## Nb2In (I4/mmm)
HSE results
volume: 19.2 Å3/atom

## SrO$_{2}$ (strontium dioxide) (Immm, no. 71), at 7.5 GPa
r²SCAN results
volume: 14.2 Å3/atom
expt.: SrO2 (I4/mmm) at ambient pressure: volume = 13.76 Å³/atom (diffraction)

## Ga$_{4}$AlPN$_{3}$Sb (Cm, no. 8)
GGA-PBEsol results
volume: 15.3 Å3/atom

## Mg$_{2}$Cd$_{2}$HgTe$_{5}$ (R3m, no. 160)
r²SCAN results
volume: 34.7 Å3/atom

## VNi2Ga (Fm-3m)
PET-OMAD-S (machine-learned potential) results
volume: 11.7 Å3/atom
expt.: volume = 12.23 Å³/atom (diffraction)

## InSH (P-6m2)
GGA-PBEsol results
volume: 14.2 Å3/atom

## AgCu$_{2}$PSe$_{4}$ (I$\bar{4}$2m, no. 121)
r²SCAN results
volume: 21.8 Å3/atom

## CaRhAl$_{4}$Si$_{2}$ (P4/mmm, no. 123)
GGA-PBEsol results
volume: 17.6 Å3/atom

## Be$_{4}$SeO$_{7}$ (F$\bar{4}$3m, no. 216)
LDA results
volume: 8.3 Å3/atom

## Nb$_{3}$Mo$_{2}$Ru (P4/mmm, no. 123)
GGA-PBEsol results
volume: 16.0 Å3/atom

## Ga$_{2}$Al$_{4}$P$_{5}$As (P3m1, no. 156)
GGA-PBEsol results
volume: 20.7 Å3/atom

## TiAu$_{2}$Sn (P4/mmm, no. 123)
GGA-PBEsol results
volume: 17.8 Å3/atom

## Ag$_{2}$ZnSiS$_{4}$ (I$\bar{4}$, no. 82), +0.8% uniaxial strain along [110]
r²SCAN results
volume: 20.8 Å3/atom

## VRhZn (P4/nmm, no. 129)
GGA-PBEsol results
volume: 13.2 Å3/atom

## SrPbO$_{3}$ (strontium metaplumbate) (C2/m, no. 12)
r²SCAN results
volume: 16.5 Å3/atom
expt.: SrPbO3 (Pnma): volume = 14.54 Å³/atom (diffraction)

## Co2Al2Si (P-3m1), +2% uniaxial strain along [0001]
vdW-DF3-opt2 results
volume: 12.9 Å3/atom

## SrPt$_{2}$B$_{2}$N (I4/mmm, no. 139), at 5 GPa
PET-OMat-S (machine-learned potential) results
volume: 13.0 Å3/atom

## Ge4SSeTe2 (R3m), external pressure of 4.5 GPa
MS2 results
volume: 21.7 Å3/atom

## CaLaPd2As2 (P-3m1), +1.2% uniaxial strain along [11-20]
HSE results
volume: 21.9 Å3/atom

## In$_{2}$Se$_{2}$BrI (Cm, no. 8)
SCAN+rVV10 results
volume: 32.9 Å3/atom

## InGa$_{2}$P$_{2}$Sb (Imm2, no. 44)
PET-OMat-S (machine-learned potential) results
volume: 25.6 Å3/atom

## BePbSb$_{2}$ (I$\bar{4}$2d, no. 122), -1% biaxial strain in the (100) plane
r2SCAN-L results
volume: 29.2 Å3/atom

## TiTaCr4 (F-43m), -1% biaxial strain in the (110) plane
SCAN+rVV10 results
volume: 13.0 Å3/atom

## In$_{7}$Sn$_{2}$ (P$\bar{3}$1m, no. 162)
r2SCAN+SOC results
volume: 26.5 Å3/atom

## TiTa$_{2}$Nb$_{3}$ (P4/mmm, no. 123), -3% uniaxial strain along [110]
r²SCAN results
volume: 17.8 Å3/atom

## Mg$_{4}$ZnCd$_{3}$Al$_{4}$ (P$\bar{4}$3m, no. 215)
r2SCAN+SOC results
volume: 21.5 Å3/atom

## Y$_{2}$BiSbO$_{8}$ (Cmmm, no. 65)
BLYP results
volume: 15.1 Å3/atom

## MoAlB4 (P6/mmm), -1.6% uniaxial strain along [1-100]
HSE results
volume: 8.5 Å3/atom

## Cs$_{2}$Bi$_{2}$O$_{5}$ (P1, no. 1)
BEEF-vdW results
volume: 25.2 Å3/atom

## LaCd$_{3}$Al$_{2}$ (P6/mmm, no. 191)
HSE12s+SOC results
volume: 23.1 Å3/atom

## SnGeSi (C2/m)
r²SCAN results
volume: 25.5 Å3/atom

## Ta$_{5}$Cr (P4/mmm, no. 123)
PET-OMat-S (machine-learned potential) results
volume: 17.2 Å3/atom